Computed values

With DFT (PBEsol), we obtain for CoAg2Al in P3m1 a lattice constant a of 2.802 Å, a lattice constant c of 8.572 Å, a density of 8.594 g/cm³, a mean distance to the nearest neighbour of 2.564 Å, a shortest distance from Co to its first shell of neighbours of 2.405 Å and a longest distance from Co to its first shell of neighbours of 2.802 Å. With r2SCAN meta-GGA, we obtain for Zn3InAlO6 in R3m, No. 160 (under biaxial strain of -1% in the (0001) plane) a lattice constant a of 3.220 Å, a lattice constant c of 41.71 Å, a density of 5.772 g/cm³, a mean distance to the nearest neighbour of 1.950 Å, a shortest distance from O to its first shell of neighbours of 1.859 Å and a longest distance from O to its first shell of neighbours of 2.172 Å. Calculations on LiMg14BiO16 in P4/mmm, No. 123 (under biaxial strain of +1% in the (001) plane) with DFT (PBEsol) yield a lattice constant a of 8.669 Å, a lattice constant c of 4.289 Å, a density of 4.184 g/cm³, a mean distance to the nearest neighbour of 2.068 Å, a shortest distance from Li to its first shell of neighbours of 2.144 Å and a longest distance from Li to its first shell of neighbours of 2.222 Å. With PBE+D3(BJ), we obtain for In2Ga6Se5S3 in P3m1, No. 156 (under uniaxial strain of -1.6% in the [11-20] direction) a lattice constant a of 3.763 Å, a lattice constant c of 31.99 Å, a density of 4.869 g/cm³, a mean distance to the nearest neighbour of 2.463 Å, a shortest distance from S to its first shell of neighbours of 2.384 Å and a longest distance from S to its first shell of neighbours of 2.507 Å. With r2SCAN meta-GGA, we obtain for ordered AlP0.6As0.4 in I-4m2, No. 119 (under biaxial strain of -1.5% in the (110) plane) a lattice constant a of 3.931 Å, a lattice constant c of 27.34 Å, a density of 2.971 g/cm³, a mean distance to the nearest neighbour of 2.389 Å, a shortest distance from Al to its first shell of neighbours of 2.372 Å and a longest distance from Al to its first shell of neighbours of 2.427 Å. In the lab, SiO2 (amorphous, fused quartz fiber) shows a density of 2.2 g/cm³. With DFT (PBEsol), we obtain for SiO2 in C2/c, No. 15 a lattice constant a of 8.922 Å, a lattice constant b of 4.970 Å, a lattice constant c of 8.884 Å, a density of 2.185 g/cm³, a mean distance to the nearest neighbour of 1.615 Å and a β of the conventional cell of 112.0 °. With DFT (PBEsol), we obtain for Sr2ZrTiO6 in I4/m, No. 87 (external pressure of 6 GPa) a lattice constant a of 5.547 Å, a lattice constant c of 8.021 Å, a density of 5.522 g/cm³, a mean distance to the nearest neighbour of 2.075 Å, a shortest distance from Sr to its first shell of neighbours of 2.550 Å and a longest distance from Sr to its first shell of neighbours of 3.089 Å. With r2SCAN meta-GGA, we obtain for TaNb4VN6 in P-6, No. 174 (under uniaxial strain of -1% in the [1-100] direction) a lattice constant a of 5.145 Å, a lattice constant c of 5.739 Å, a density of 8.620 g/cm³, a mean distance to the nearest neighbour of 2.067 Å, a shortest distance from Nb to its first shell of neighbours of 2.029 Å and a longest distance from Nb to its first shell of neighbours of 2.149 Å. Calculations on NbWS4 in Cm, No. 8 (under biaxial strain of +2.4% in the (100) plane) with PBE+D3(BJ) yield a lattice constant a of 11.84 Å, a lattice constant b of 3.308 Å, a lattice constant c of 5.744 Å, a density of 6.064 g/cm³, a mean distance to the nearest neighbour of 2.431 Å and a shortest distance from S to its first shell of neighbours of 2.418 Å. Calculations on CuZnO2 in P3m1 with r2SCAN meta-GGA yield a lattice constant a of 3.190 Å, a lattice constant c of 15.69 Å, a density of 5.800 g/cm³, a mean distance to the nearest neighbour of 1.943 Å, a shortest distance from Zn to its first shell of neighbours of 1.941 Å and a longest distance from Zn to its first shell of neighbours of 2.008 Å. Calculations on a sheet of ReSTe with DFT (PBE) yield a lattice constant a of 3.261 Å, a mean distance to the nearest neighbour of 2.516 Å and a height between the outermost atoms of 3.523 Å. With DFT (PBE), we obtain for Cu2Ag5In3 in Pm, No. 6 (under biaxial strain of -1.5% in the (001) plane) a lattice constant a of 6.551 Å, a lattice constant b of 3.085 Å, a lattice constant c of 9.545 Å, a density of 8.859 g/cm³, a mean distance to the nearest neighbour of 2.761 Å and a shortest distance from Ag to its first shell of neighbours of 2.716 Å. With DFT (PBE), we obtain for HoCr12B6 in R-3m a lattice constant a of 9.696 Å and a lattice constant c of 7.523 Å. With DFT (PBE), we obtain for ordered Ga0.625Al0.375N in Cm, No. 8 (under biaxial strain of -1.2% in the (001) plane) a lattice constant a of 10.89 Å, a lattice constant b of 6.291 Å, a lattice constant c of 5.197 Å, a density of 5.053 g/cm³, a mean distance to the nearest neighbour of 1.908 Å and a shortest distance from N to its first shell of neighbours of 1.886 Å. Experimentally, SnF2 (P212121) has a = 4.989, b = 5.139, c = 8.478 Å (diffraction, on the paper's own axes). Experimentally, unstrained SnF2 (monoclinic, C2/c) has a density of 4.87 g/cm³ (293 K). With rev-vdW-DF2, we obtain for orthorhombic SnF2 (under uniaxial strain of -1% in the [100] direction) a lattice constant a of 4.625 Å, a lattice constant b of 5.411 Å, a lattice constant c of 8.238 Å, a density of 5.048 g/cm³, a mean distance to the nearest neighbour of 2.147 Å and a shortest distance from Sn to its first shell of neighbours of 2.141 Å. Calculations on Zr8Co3Cu in C222 with DFT (PBE) yield a lattice constant a of 5.369 Å, a lattice constant b of 9.185 Å and a lattice constant c of 9.012 Å. As measured, unstrained CuSe (P63/mmc) has a = 3.938, c = 17.25 Å (diffraction) and a density of 5.99 g/cm³ (298 K). With DFT (PBEsol), we obtain for hexagonal CuSe (under uniaxial strain of -2% in the [0001] direction) a lattice constant a of 3.980 Å, a lattice constant c of 16.86 Å, a density of 6.139 g/cm³, a mean distance to the nearest neighbour of 2.350 Å, a shortest distance from Cu to its first shell of neighbours of 2.298 Å and a longest distance from Cu to its first shell of neighbours of 2.414 Å. In the lab, Bi (R-3m) shows a = 4.546, c = 11.862 Å (rhombohedral, 298 K, hexagonal axes) and a density of 9.8 g/cm³ (A7, 293 K). With DFT (PBE), we obtain for rhombohedral Bi in R-3m, No. 166 a lattice constant a of 4.585 Å, a lattice constant c of 12.14 Å, a density of 9.419 g/cm³, a mean distance to the nearest neighbour of 3.108 Å, a shortest distance from Bi to its first shell of neighbours of 3.108 Å and a longest distance from Bi to its first shell of neighbours of 3.108 Å. Calculations on ordered Ge0.5Si0.5O2 in Imm2, No. 44 (external pressure of 2.5 GPa) with r2SCAN meta-GGA yield a lattice constant a of 5.398 Å, a lattice constant b of 8.414 Å, a lattice constant c of 9.288 Å, a density of 2.594 g/cm³, a mean distance to the nearest neighbour of 1.627 Å and a shortest distance from Ge to its first shell of neighbours of 1.709 Å. With PBE+U, we obtain for Eu12Co6Sn in Im-3 a lattice constant a of 10.46 Å. Calculations on Ni2SnBi in P-6m2, No. 187 (external pressure of 8 GPa) with r2SCAN meta-GGA yield a lattice constant a of 3.940 Å, a lattice constant c of 15.15 Å, a density of 10.88 g/cm³, a mean distance to the nearest neighbour of 2.540 Å, a shortest distance from Sn to its first shell of neighbours of 2.560 Å and a longest distance from Sn to its first shell of neighbours of 2.607 Å. With PBE+U, we obtain for Li2MnOF3 in C2/m a lattice constant a of 10.15 Å, a lattice constant b of 6.025 Å, a lattice constant c of 5.938 Å and a β of the conventional cell of 124.3 °. With DFT (PBE), we obtain for ZnSiS3 in R3c, No. 161 (under uniaxial strain of +2% in the [0001] direction) a lattice constant a of 6.061 Å, a lattice constant c of 16.57 Å, a density of 3.584 g/cm³, a mean distance to the nearest neighbour of 2.291 Å, a shortest distance from Si to its first shell of neighbours of 2.256 Å and a longest distance from Si to its first shell of neighbours of 2.540 Å. Calculations on SnGe2SeTe2 in Imm2 (+3.6% biaxial strain in the (001) plane) with DFT (PBE) yield a lattice constant a of 4.367 Å, a lattice constant b of 6.302 Å, a lattice constant c of 12.96 Å, a density of 5.567 g/cm³, a mean distance to the nearest neighbour of 2.858 Å and a shortest distance from Ge to its first shell of neighbours of 2.851 Å. With DFT (PBEsol), we obtain for WTiO4 in Imm2, No. 44 a lattice constant a of 3.998 Å, a lattice constant b of 6.548 Å, a lattice constant c of 7.355 Å, a density of 5.101 g/cm³, a mean distance to the nearest neighbour of 1.872 Å and a shortest distance from W to its first shell of neighbours of 1.831 Å. As measured, unstrained Rh3Pb2S2 (rhombohedral, R-3m) has a = 5.702 Å and a density of 10.08 g/cm³ (calculated from X-ray cell). Calculations on shandite-type Rh3Pb2S2 (under biaxial strain of +2% in the (0001) plane) with DFT (PBEsol) yield a lattice constant a of 5.827 Å, a lattice constant c of 13.58 Å, a density of 9.820 g/cm³, a mean distance to the nearest neighbour of 2.469 Å, a shortest distance from Rh to its first shell of neighbours of 2.310 Å and a longest distance from Rh to its first shell of neighbours of 2.310 Å. In experiments on Li2AuSn (F-43m), a = 6.438 Å (diffraction). Calculations on Li2AuSn in F-43m, No. 216 with DFT (PBEsol) yield a lattice constant a of 6.451 Å, a density of 8.153 g/cm³, a mean distance to the nearest neighbour of 2.793 Å, a shortest distance from Au to its first shell of neighbours of 2.793 Å and a longest distance from Au to its first shell of neighbours of 2.793 Å. With DFT (PBE), we obtain for a sheet of LaOBiS2 a lattice constant a of 4.037 Å, a mean distance to the nearest neighbour of 2.528 Å, a height between the outermost atoms of 11.20 Å, a shortest distance from S to its first shell of neighbours of 2.502 Å and a longest distance from S to its first shell of neighbours of 2.880 Å. Calculations on La3Ag in P63/mmc, No. 194 (external pressure of 1 GPa) with DFT (PBEsol) yield a lattice constant a of 7.104 Å, a lattice constant c of 5.161 Å, a density of 7.723 g/cm³, a mean distance to the nearest neighbour of 3.217 Å, a shortest distance from Ag to its first shell of neighbours of 3.217 Å and a longest distance from Ag to its first shell of neighbours of 3.554 Å. As measured, unstrained Ta3AlC2 (P63/mmc) has a = 3.09, c = 19.16 Å and a density of 12.2 g/cm³ (theoretical density from lattice parameters). Calculations on Ta3AlC2 MAX phase (under uniaxial strain of -1.5% in the [0001] direction) with DFT-LDA yield a lattice constant a of 3.076 Å, a lattice constant c of 18.73 Å, a density of 12.85 g/cm³, a mean distance to the nearest neighbour of 2.273 Å, a shortest distance from Ta to its first shell of neighbours of 2.162 Å and a longest distance from Ta to its first shell of neighbours of 2.196 Å. Calculations on ordered Ge0.75Si0.25 in P3m1, No. 156 with DFT (PBEsol) yield a lattice constant a of 3.965 Å, a lattice constant c of 13.01 Å, a density of 4.612 g/cm³ and a mean distance to the nearest neighbour of 2.423 Å. Calculations on InB2N3 in Cmc21 (-0.75% biaxial strain in the (100) plane) with DFT (PBEsol) yield a lattice constant a of 2.787 Å, a lattice constant b of 16.04 Å, a lattice constant c of 4.391 Å, a density of 6.040 g/cm³, a mean distance to the nearest neighbour of 1.657 Å and a shortest distance from In to its first shell of neighbours of 2.102 Å.